Hg2GeTe2Se2 (C2, no. 5) was studied in r²SCAN+rVV10, where its modulus of elasticity in shear equals 16 GPa and its Young's modulus E equals 42 GPa.

Sr10Ce2Cu3O6N6 (Immm) was studied in r2SCAN meta-GGA (remark: the magnetic order is undecided), where its net spin moment equals 0.03 μB/atom.

CuTa12Mo11O48 (Cmmm) was studied in r²SCAN+U, where its theoretical bandgap energy equals 0.79 eV.

CuHg2PCl2 (I4_1/amd, no. 141) was studied in HSE06 hybrid DFT, where its theoretical direct band gap equals 2.42 eV, its mass per unit volume equals 5.35 g/cm3 and its signed distance to the hull of all other phases (positive above) equals 32 meV/atom.

The V_In^0 defect in MgHgIn4Se8 (P-4, no. 81) was studied in r²SCAN+rVV10, where its change in total cell magnetization due to one vacancy equals 1 Bohr magnetons.

Within r²SCAN+rVV10, Sr3O2(OH)2 (R-3m, no. 166) is found to have a mass per unit volume of 4.24 g/cm3, a signed distance to the hull of all other phases (positive above) of 25 meV/atom and a cohesive energy of 4.88 eV per atom.

TlGaO2(OH)2 (Cm, no. 8) was studied in r²SCAN+rVV10, where its net spin moment equals 0.00 μB/atom.

Cs3RbTaO4 (Ima2) was studied in r²SCAN+rVV10 (remark: the magnetic order is undecided), where its net spin moment equals 0.07 μB/atom.

Within r²SCAN+rVV10, CsGaC9Te2 (P2/m, no. 10) is found to have a mass per unit volume of 3.27 g/cm3, a signed distance to the hull of all other phases (positive above) of 73 meV/atom, a cohesive energy of 6.22 eV per atom and a DOS at the Fermi level of 0.07 per eV per atom.

Within r2SCAN meta-GGA, CsCl-type NiAl is found to have a mean atomic volume of 11.7 Å³/atom. In experiments on it, the volume is 11.96 Å³/atom (diffraction).

Within r2SCAN meta-GGA, NaSr4SiS4 (I-4, no. 82) is found to have a mass per unit volume of 3.24 g/cm3, a signed distance to the hull of all other phases (positive above) of 53 meV/atom and a cohesive energy of 4.41 eV per atom.

Within r²SCAN+rVV10, Rh2InGa(110) (P4/mmm, no. 123) is found to have a surface energy per unit area of 1.78 J m-2.